## ReB2-type RuB2 (space group P63/mmc), +2% uniaxial strain along [0001]
PBEsol results
V/N: 8.8 Å³ per atom
experiment: unstrained RuB2 (Pmmn): volume = 8.97 Å³/atom (diffraction)

## SO2 (space group P1), pressure: 2 GPa
rVV10 results
V/N: 15.4 Å³ per atom
experiment: SO2 (Aea2) at ambient pressure: volume = 18.45 Å³/atom (143 K, diffraction)

## CoPt7 (space group I4/mmm)
HSE06 results
V/N: 14.9 Å³ per atom

## Sc2HfWO (space group P4/mmm)
CHGNet 0.3.0 (machine-learned potential) results
V/N: 17.3 Å³ per atom

## ordered Ga0.4Al0.6P (space group Imm2)
r²SCAN results
V/N: 20.4 Å³ per atom

## Na2Rh (space group Fm-3m), pressure: 2 GPa
r²SCAN results
remark: doubtful: the run may have ended in a false, metastable or unconverged electronic or spin state
V/N: 23.3 Å³ per atom

## Sr2CuPdCl8 (space group Fmmm)
TM results
remark: not the ground state
V/N: 24.7 Å³ per atom

## ZnSiO3 ilmenite
HSE06 results
V/N: 9.0 Å³ per atom
experiment: ZnSiO3 (C2/c): volume = 11.05 Å³/atom (diffraction)

## In3Al2N5 (space group I-4m2)
PBEsol results
V/N: 13.3 Å³ per atom

## YScC (space group P2/m), [010] axis strained uniaxially by +2.4%
r²SCAN results
V/N: 20.7 Å³ per atom

## Ge2Te3 (space group R-3m)
rVV10 results
V/N: 28.9 Å³ per atom

## C54 NbSi2 (space group Fddd)
HISS results
V/N: 14.4 Å³ per atom
experiment: NbSi2 (P6222): volume = 14.60 Å³/atom (diffraction)